Simulation summary

compound; symmetry; case; functional; remark; computed energy gap [eV]; measured
FeNi5Ga2(100); I4/mmm, no. 139; 7.3 Å thick; hybrid DFT (HSE06); -; 0.0; -
GaAl2P3; P31m, no. 157; -; PBEsol+D3; -; 1.5; -
Sr2PtIn6; P-3m1; (0001) surface, 12.6 Å film; hybrid DFT (HSE06); -; 0.0; -
CsSrBr3(11-20); R-3, no. 148; 8.1 Å thick; hybrid DFT (HSE06); -; 5.4; -
zinc-blende AlSb; -; -; GW (G0W0@r²SCAN); -; 1.9; band gap = 1.6 eV
Sc5Al3(100); I4/mmm, no. 139; 10.9 Å thick; DFT (LDA); -; 0.0; -
HfPtSi2(010); Pmn21, no. 31; 5.7 Å thick; DFT (LDA); -; 0.0; -
YIr2P2(100); P4/nmm, no. 129; 4.1 Å thick; hybrid DFT (HSE06); -; 0.0; -
chalcopyrite ZnSnN2(110); I-42d, no. 122; 10.0 Å thick; DFT-PBEsol; -; 0.4; -
K2Na2HgAs2; R-3m; (11-20) surface, 8.0 Å film; r²SCAN+D3(BJ)-ATM; -; 0.7; -
In5AlAsP3Sb2; Pm; -; MN15; -; 1.4; -
WCr(110); Pm-3m, no. 221; 4.2 Å thick; hybrid DFT (HSE06); -; 0.0; -
MnAu2Ag(100); I-4m2, no. 119; 4.0 Å thick; DFT (LDA); -; 0.0; -
La3Pt3Ni(100); Imm2, no. 44; 4.0 Å thick; hybrid DFT (HSE06); -; 0.0; -
Sr2CuGa; R3m; (11-20) surface, 8.7 Å film; HISS; -; 0.0; -
CsLaSnF6; P321, no. 150; -; DFT-PBEsol; -; 4.4; -
Y5PtTe4(110); I4/mmm, no. 139; 8.9 Å thick; hybrid DFT (HSE06); -; 0.0; -
ramsdellite-type TiO2(100); -; 18.8 Å thick; HSE03; -; 3.9; TiO2 (TiO2(B)): band gap = 3.0 eV (n-type)
V10Mo; C2/m, no. 12; -; DFT-PBEsol; -; 0.0; -
KLiTlSb(11-20); R3m, no. 160; 9.4 Å thick; N12; -; 0.5; -
α-V2O5; Pmmn, no. 59; -; hybrid DFT (HSE06); doubtful: it relaxed to a cell whose proportions differ from the given one's by over 8%; 3.7; optical gap = 2.2 eV (orthorhombic, single crystal, optical absorption edge)
stannite Cu2HgGeS4(100); -; 13.6 Å thick; hybrid DFT (HSE06); -; 0.0; bulk Cu2HgGeS4 (high-temperature orthorhombic, Pmn21): band gap = 1.6 eV
Ti3Ga(001); Pmmn, no. 59; 10.2 Å thick; HISS; -; 0.0; -
La3YRu4Pb4Si4; Cm, no. 8; -; hybrid DFT (HSE06); -; 0.0; -
Ag4Cu; C2/m, no. 12; -; hybrid DFT (HSE06); -; 0.0; -
Cu2MoSe4; P-42m, no. 111; 2D sheet, number of layers: 1; HSEsol; -; 1.6; -
WMo; P4/nmm; (100) surface, 6.7 Å film; hybrid DFT (HSE06); -; 0.0; -
ZrTiC; C2/m, no. 12; -; vdW-DF-cx; -; 0.0; -
NaMg2InSe4(100); I-42m, no. 121; 15.6 Å thick; HISS; -; 2.4; -
RhGe4(10-10); P3121, no. 152; 14.3 Å thick; HISS; -; 0.0; bulk RhGe4 (hexagonal, P3121): band gap = 0 eV (a metal, no gap)
BaSn2Te3(001); C2/c, no. 15; 8.7 Å thick; hybrid DFT (HSE06); -; 1.5; -
Y3Fe4Ga4; I-43m, no. 217; -; hybrid DFT (HSE06); -; 0.0; -